BaHo2CuO5 [Pnma] by DFT (LDA) -> lattice parameter along the a axis 11.906 angstrom, unit-cell edge length b 5.540 angstrom, unit-cell parameter c 6.971 angstrom; vs measured: a = 12.182, b = 5.663, c = 7.134 Å (diffraction, on the paper's own axes)
Na2ZnGe2S6 [Cc] by LAK -> lattice parameter along the a axis 7.263 angstrom, unit-cell edge length b 12.517 angstrom, unit-cell parameter c 11.690 angstrom, unit cell parameter beta 100.95 degrees
L12 Pt3Cr by DFT-PBE -> lattice parameter along the a axis 3.915 angstrom; vs measured: a = 3.873 Å (diffraction)
gallium tribromide [P21/c] by optB88-vdW -> lattice parameter along the a axis 8.886 angstrom, unit-cell edge length b 5.540 angstrom, unit-cell parameter c 10.939 angstrom, unit cell parameter beta 107.63 degrees
potassium hexafluoroyttrate [P21/c] by r²SCANh -> lattice parameter along the a axis 6.285 angstrom, unit-cell edge length b 6.558 angstrom, unit-cell parameter c 10.807 angstrom, unit cell parameter beta 124.18 degrees; vs measured: a = 6.338, b = 6.543 Å (single crystal, single-crystal X-ray diffraction, on the paper's own axes)
spinel ZnCr2S4 [Fd-3m] by BLYP -> lattice parameter along the a axis 10.204 angstrom; vs measured: a = 9.983 Å (spinel)
CuAg3S2 [I41/amd] by optB88-vdW -> lattice parameter along the a axis 8.591 angstrom, unit-cell parameter c 12.100 angstrom; vs measured: a = 8.648, c = 11.788 Å (tetragonal jalpaite, powder, 300 K, diffraction)
AlB2-type hafnium diboride by r²SCAN+rVV10 -> lattice parameter along the a axis 3.132 angstrom, unit-cell parameter c 3.471 angstrom; vs measured: a = 3.141 Å (hexagonal)
orthorhombic calcium stannate by HSEsol -> lattice parameter along the a axis 5.634 angstrom, unit-cell edge length b 7.823 angstrom, unit-cell parameter c 5.466 angstrom; vs measured: a = 3.92 Å (perovskite, on the paper's own axes)
LiV3O8 [P21/m] by optB86b-vdW -> lattice parameter along the a axis 6.661 angstrom, unit-cell edge length b 3.558 angstrom, unit-cell parameter c 11.750 angstrom, unit cell parameter beta 104.49 degrees
cesium tetrachloromercurate [Pnma] by r²SCAN+D3 -> lattice parameter along the a axis 9.897 angstrom, unit-cell edge length b 7.476 angstrom, unit-cell parameter c 13.330 angstrom; vs measured: a = 9.82, b = 7.607, c = 13.422 Å (orthorhombic, 300 K, powder XRD, on the paper's own axes)
LaCsP4O12 [P21] by rev-vdW-DF2 -> lattice parameter along the a axis 7.252 angstrom, unit-cell edge length b 9.335 angstrom, unit-cell parameter c 8.854 angstrom, unit cell parameter beta 99.40 degrees
SnP2S6 [R3] by BEEF-vdW -> lattice parameter along the a axis 6.154 angstrom, unit-cell parameter c 20.887 angstrom; vs measured: a = 5.999, c = 19.424 Å (layered rhombohedral R3, hexagonal setting)
titanium oxybromide [Pmmn] by r²SCAN+rVV10 -> lattice parameter along the a axis 3.485 angstrom, unit-cell edge length b 3.765 angstrom, unit-cell parameter c 8.505 angstrom; vs measured: a = 3.485 Å (short in-plane axis, on the paper's own axes)
thallium(III) oxide [Ia-3] by HSE06+D3 -> lattice parameter along the a axis 10.464 angstrom; vs measured: a = 10.59 Å (D5_3 (bixbyite type), diffraction)
CdBi2S4 [C2/m] by DFT-r2SCAN -> lattice parameter along the a axis 13.144 angstrom, unit-cell edge length b 3.995 angstrom, unit-cell parameter c 14.911 angstrom, unit cell parameter beta 115.95 degrees; vs measured: a = 13.12, b = 3.986, c = 14.623 Å (single crystal, 296.2 K, single-crystal X-ray diffraction, on the paper's own axes)
Ba2YInTe5 [Cmc21] by revTPSS -> lattice parameter along the a axis 4.558 angstrom, unit-cell edge length b 20.280 angstrom, unit-cell parameter c 14.113 angstrom; vs measured: a = 4.514, b = 20.087, c = 14.093 Å (153 K, X-ray diffraction, on the paper's own axes)
FeB-type HfSi [Pnma] by optB88-vdW -> lattice parameter along the a axis 6.915 angstrom, unit-cell edge length b 3.789 angstrom, unit-cell parameter c 5.249 angstrom; vs measured: a = 6.889, b = 3.772, c = 5.223 Å (diffraction, on the paper's own axes)
NbBr5 [P-1] by DFT-r2SCAN -> lattice parameter along the a axis 6.709 angstrom, unit-cell edge length b 7.283 angstrom, unit-cell parameter c 9.846 angstrom, unit cell parameter beta 90.94 degrees, γ 116.11 degrees
BST50 [Fm-3m] by revPBE -> lattice parameter along the a axis 8.011 angstrom
rock-salt cesium fluoride by vdW-DF-cx -> lattice parameter along the a axis 5.990 angstrom; vs measured: a = 6.008 Å (diffraction)
RbTiO(PO4) [Pna21] by DFT (LDA) -> lattice parameter along the a axis 12.794 angstrom, unit-cell edge length b 6.418 angstrom, unit-cell parameter c 10.467 angstrom; vs measured: a = 12.995, b = 6.518, c = 10.582 Å (diffraction, on the paper's own axes)
YCd4O10B3 [Cm] by r²SCAN+rVV10 -> lattice parameter along the a axis 7.898 angstrom, unit-cell edge length b 15.661 angstrom, unit-cell parameter c 3.476 angstrom, unit cell parameter beta 99.82 degrees
GaHfNi2 [Fm-3m] by RPBE -> lattice parameter along the a axis 6.141 angstrom; vs measured: a = 6.045 Å (diffraction)
Ti2GeC MAX phase [P63/mmc] by B3LYP -> lattice parameter along the a axis 3.105 angstrom, unit-cell parameter c 12.994 angstrom; vs measured: a = 3.078 Å (powder)
A-type lanthanum oxide by DFT-r2SCAN -> lattice parameter along the a axis 3.935 angstrom, unit-cell parameter c 6.126 angstrom; vs measured: a = 3.94, c = 6.13 Å (hexagonal)
1T-ZrS2 [P-3m1] by BLYP (remark: it relaxed far from the starting structure) -> lattice parameter along the a axis 3.763 angstrom, unit-cell parameter c 10.908 angstrom; vs measured: a = 3.66, c = 5.85 Å (C6 (CdI2 type), 298 K)
tetragonal cadmium phosphide by OFR2 -> lattice parameter along the a axis 8.734 angstrom, unit-cell parameter c 12.264 angstrom; vs measured: a = 8.77 Å (tP40)
Ca2InNbO6 [P21/c] by r²SCAN+rVV10 -> lattice parameter along the a axis 5.495 angstrom, unit-cell edge length b 5.710 angstrom, unit-cell parameter c 9.630 angstrom, unit cell parameter beta 124.97 degrees
Sn3Ce [Pm-3m] by DFT-PBEsol -> lattice parameter along the a axis 4.642 angstrom; vs measured: a = 4.721 Å (powder, graphical extrapolation to 293 K, X-ray diffraction)
rock-salt cesium hydride by r²SCANh -> lattice parameter along the a axis 6.376 angstrom; vs measured: a = 6.38 Å (NaCl type (B1))
ThCr2Si2-type Pd2BaAs2 by LAK -> lattice parameter along the a axis 4.614 angstrom, unit-cell parameter c 10.507 angstrom; vs measured: a = 4.489, c = 10.322 Å (ThCr2Si2-type tetragonal, single crystal, 300 K, powder X-ray diffraction)